[mBJ] tetragonal MgAgVO4 in I-4: mean electron mass = 2.58 m_e
[PBEsol] trigonal Ta2CN in P-3m1: phonon-limited resistivity at 300 K = 34 μΩ cm
[MACE-MPA-0 (machine-learned potential)] orthorhombic LiMgAu2 in Cmmm: highest zone-centre vibration of the computed cell = 336.3 cm⁻¹
[WC+SOC] cubic SbRh3 in Pm-3m, (001) biaxial strain, ε = -1.2%: calculated band gap = 0.0 eV
[r2SCAN] tetragonal Ti2Rh in I4/mmm, -3% [001] uniaxial strain, lateral dimensions fixed: mean distance to the nearest neighbour = 2.652 Å, shortest distance from Ti to its first shell of neighbours = 2.652 Å, longest distance from Ti to its first shell of neighbours = 3.213 Å
[optPBE-vdW] orthorhombic ZrNbW2N2 in Amm2: volume = 14 Å³/atom
[AM05] CaAgCuSi2 in I-4m2, at 3 GPa: density of states within about 0.2 eV of the Fermi level = 0.273 states/eV per atom
[rev-vdW-DF2] TlInPBi in Cc: calculated band gap = 0.0 eV
[WC] Au2AsPO8 in C2 (remark: doubtful: it relaxed to a cell whose proportions differ from the given one's by over 8%): energy of formation = -1.0 eV/atom
[DD-RSH-CAM] cubic BAs, uniaxial strain ε = +0.8% along [110]: calculated smallest direct gap = 4.024 eV; vs measured: unstrained BAs (F-43m): smallest direct gap = 4.12 eV (298 K, ellipsometry)
[r2SCAN] trigonal NaInZrF6 in P312, same cell size and shape as NaInTiF6 (remark: without LO-TO splitting): top optical phonon = 575 cm-1
[HSE06] orthorhombic K2AuBr2Cl2 in Cmmm, (001) biaxial strain, ε = -0.5%: volume = 33 Å³/atom
[PBEsol+U] orthorhombic Cd2Gd2NiPtGe4 in C222: net moment = 1.4 μB/atom
[PBEsol] rhombohedral K3PS3 in R3m (remark: without LO-TO splitting): top optical phonon = 443 cm-1
[r2SCAN] wurtzite InAs in P63mc, uniaxial strain ε = -0.8% along [0001]: volume = 28 Å³/atom; vs measured: unstrained InAs (F-43m): volume = 27.79 Å³/atom (diffraction)
[r2SCAN] triclinic ZnIn3PTe3Se in P1: hole mass (harmonic mean over directions) = 0.238 m_e, highest zone-centre vibration of the computed cell = 316.7 cm⁻¹, energy of mixing from ZnIn3PTe4 and ZnIn3PSe4 in the P1 structure = 4.861 meV/atom
[LDA] monoclinic Sn2TeSe6 in C2/m: shear modulus (Hill average) = 18.72 GPa, Young's modulus (Hill average) = 47.54 GPa, Poisson's ratio (Hill average) = 0.270
[WC] Rb2SiF2Cl4 in C2/m (remark: doubtful): hole mass (harmonic mean over directions) = 1.855 m_e
[MACE-MPA-0 (machine-learned potential)] orthorhombic ordered Zr1.5Ti0.5N2O in Amm2: shear modulus (Hill average) = 22.33 GPa, Young's modulus (Hill average) = 63.39 GPa, highest zone-centre vibration of the computed cell = 761.6 cm⁻¹, energy of mixing from Zr2N2O and Ti2N2O in the I4/mmm structure = 19.02 meV/atom, Poisson's ratio (Hill average) = 0.419, longitudinal speed of sound in a polycrystal = 6.387 km/s
[r2SCAN+rVV10] Mg3CdO4 in Cmmm: volume = 10 Å³/atom
[HISS] monoclinic Ti2MoC in C2/m: lowest optical phonon at the zone centre (negative if imaginary) = 142.5 cm⁻¹
[WC] rhombohedral ordered Hg0.8Cd0.2Se0.2Te0.8 in R3m, [11-20], [0001] shear strain component = +3.6%: calculated band gap = 0.0 eV
[PBEsol] orthorhombic Sr2ThS4 in Cmmm: elastic Debye temperature = 252.2 K
[r2SCAN] Nb5CN4 in P-6m2: density of states within about 0.2 eV of the Fermi level = 0.289 states/eV per atom
[N12] trigonal TiSiC2 in P3m1 (remark: doubtful): static permittivity = 24
[OFR2] tetragonal AgZn2AlTe4 in I-42m, at a pressure of 1.5 GPa: calculated band gap = 1.5 eV
[PBEsol] tetragonal SrPt2SiAl in I-4m2: lowest optical phonon at the zone centre (negative if imaginary) = 95.59 cm⁻¹, resistivity from phonons at 300 K (in the basal plane) = 12.82 μΩ cm, resistivity from phonons at 300 K (along c) = 45.22 μΩ cm, electron-phonon coupling constant λ = 0.468, electrons' mean free path at 300 K = 7.232 nm
[PBEsol] tetragonal Ti2Rh2BiAs in P-4m2 (remark: doubtful): static permittivity = 29
[r2SCAN+D3(BJ)] rhombohedral C5N4 in R3c, at a pressure of 1.5 GPa: calculated band gap = 5.9 eV
[PBEsol] tetragonal La2Pd2PBiO2 in P4mm: lowest optical phonon at the zone centre (negative if imaginary) = 45.67 cm⁻¹
[r2SCAN] rhombohedral Sc3InS6 in R3 (remark: without LO-TO splitting): top optical phonon = 347 cm-1
[PBE0] tetragonal ordered In0.25Al0.5Ga0.25Sb in I-4 (remark: doubtful: it includes the strain energy of another functional's geometry): energy of mixing from InAl3Sb4 and InGa3Sb4 in the I-42m structure = 1.826 meV/atom